According to DFT-r2SCAN, CaVSiO5 (space group #14) has a net magnetization of 0.0 μ_B/atom.

According to DFT-r2SCAN, Sr5Pd2Pb (space group #140) has a volume per atom of 34 A^3/atom.

At the DFT-HSE06 level, V3BrCl5 (space group Cm) shows a theoretical band gap E_g of 4.0 eV.

At the r²SCAN+U level, V2SiO5 (space group Fddd) shows a theoretical minimum direct band gap of 1.51 eV.

According to DFT-r2SCAN, Rb2KInF6 (space group #146) has a formation energy per atom of -3.0 eV/atom.

According to DFT-r2SCAN, RhO(OH) (space group P212121) (no spin) has a theoretical minimum direct band gap of 1.38 eV.

At the r²SCAN+rVV10 level, Hg2IBr3 (space group P21) shows a theoretical density of 6.35 g cm⁻³ and a cohesive energy of 1.72 eV/atom.

According to r²SCAN+rVV10, HgSe (space group #167) has a volume per atom of 37 A^3/atom. In the lab, HgSe (F-43m) shows a volume of 28.07 Å³/atom (diffraction).

At the diffusion Monte Carlo on cohesion (with LDA's fixed nodes) level, Be2SiO4 (space group #148) shows a diffusion Monte Carlo cohesive energy of 6.31 eV/atom.

At the DFT-r2SCAN level, UWC2 (space group Pnma) shows an energy released on reaction with ice of 2.44 eV per molecule.

At the DFT-r2SCAN level, La2IrAu (space group #57) shows a theoretical band gap E_g of 0.0 eV.

At the DFT-r2SCAN level, K2PtZn (space group P-3m1) shows a volume per atom of 32 A^3/atom.

At the r²SCAN+rVV10 level, CsVOF3 (space group P4bm) shows a formation energy per atom of -3.1 eV/atom.

According to r²SCAN+U, V2F5 (space group #15) has a theoretical density of 3.86 g cm⁻³ and a density of states at the Fermi energy of 0.439 per eV per atom.

At the DFT-HSE06 level, CsLiAu2Te2 (space group Cccm) shows a theoretical minimum direct band gap of 2.19 eV.

At the DFT-r2SCAN level, K2PtP2 (space group #63) shows a theoretical density of 4.53 g cm⁻³, a formation energy with respect to competing phases of 231 meV atom⁻¹, a cohesive energy of 3.26 eV/atom and a density of states at the Fermi energy of 0.59 per eV per atom.

According to DFT-r2SCAN, Fe2BeB2 (space group #127) has a net magnetization of 0.0 μ_B/atom.

According to an optimally tuned hybrid with spin-orbit coupling, LiCdBO3 (space group #174) has a theoretical band gap E_g of 5.4 eV.

At the DFT-r2SCAN level, Na2EuSiO4 (space group #121) shows a maximum local magnetic moment of 6.84 Bohr magnetons, a spontaneous magnetization of 0.79 T and a ferromagnetic stabilization energy relative to the lowest competing magnetic order of 1 meV per magnetic atom.

According to DFT-r2SCAN, Yb2NiGa (space group Amm2) has a volume per atom of 22 A^3/atom.

At the DFT-r2SCAN level, CaFeN2 (space group I-42d) shows a current spin polarization along the optimal direction of 0.0 %, a largest altermagnetic splitting between spin-up and spin-down bands of 0.22 eV, an avg. altermagnetic splitting ΔE_avg of 0.039 eV and an energy by which the lowest altermagnetic ordering is favored over its best non-AM competitor of 194.8 meV per magnetic atom.

According to DFT-r2SCAN, Pb2Cu2F15 (space group #150) has a net magnetization of 0.0 μ_B/atom.

At the DFT-PBE level, Li2NiMnO4 (space group #13) shows a formation energy per atom of -1.6 eV/atom.

According to DFT-r2SCAN, NaYZrS4 (space group #74) has a theoretical density of 3.14 g cm⁻³, a formation energy with respect to competing phases of 35 meV atom⁻¹ and a cohesive energy of 5.20 eV/atom.

At the DFT-r2SCAN level, LiMgGaH6 (space group #102) shows a theoretical density of 2.19 g cm⁻³, a formation energy with respect to competing phases of 100 meV atom⁻¹ and a cohesive energy of 2.33 eV/atom.

At the DFT-r2SCAN level, CuS (space group R-3m) shows a theoretical density of 4.55 g cm⁻³, a formation energy with respect to competing phases of 51 meV atom⁻¹, a cohesive energy of 3.66 eV/atom and a density of states at the Fermi energy of 0.38 per eV per atom. Experiment gives CuS (P63/mmc) a cohesive energy of 668 kJ/mol, or 3.46 eV per atom (heats of formation). Experiment gives CuS (hexagonal, P63/mmc) a density of 4.6 g/cm³ (298 K).

At the DFT-HSE06 level, RbLiWO4 (space group #82) shows a theoretical minimum direct band gap of 6.37 eV, a theoretical density of 4.20 g cm⁻³ and a formation energy with respect to competing phases of -23 meV atom⁻¹.

At the DFT-r2SCAN level, Ca4GdO(BO3)3 (space group #8) shows a net magnetization of 0.0 μ_B/atom.

According to DFT-r2SCAN, Be11C4N2 (space group #186) has a formation energy per atom of -0.5 eV/atom.

According to DFT-r2SCAN, GdAcIr3Ga (space group R3m) has a formation energy per atom of -0.7 eV/atom.

At the DFT-PBE level, KBeAlF6 (space group #216) shows a volume per atom of 11 A^3/atom.

At the r²SCAN+rVV10 level, Ta8CoTe (space group #129) shows a theoretical density of 14.73 g cm⁻³, a cohesive energy of 7.39 eV/atom and a density of states at the Fermi energy of 0.82 per eV per atom.